First-principles data

Ba3ZnCd2 (space group P-3m1) by DFT-LDA → atomic volume 32.8 Å^3/atom
molybdenum phosphide (MoP) (space group P-6m2), uniaxial strain ε = -1.5% along [11-20] by r2SCAN meta-GGA → atomic volume 14.3 Å^3/atom [experiment: unstrained MoP (P-6m2): volume 14.35 Å³/atom (diffraction)]
layered hexagonal MgMoN2, -1% (0001) biaxial strain by GGA-PBE → atomic volume 9.8 Å^3/atom [experiment: unstrained MgMoN2 (P63/mmc): volume 9.68 Å³/atom (298 K, diffraction)]
ScAuSi (space group F-43m) by GGA-PBEsol → atomic volume 19.1 Å^3/atom [experiment: ScAuSi (P-6m2): volume 17.42 Å³/atom (diffraction)]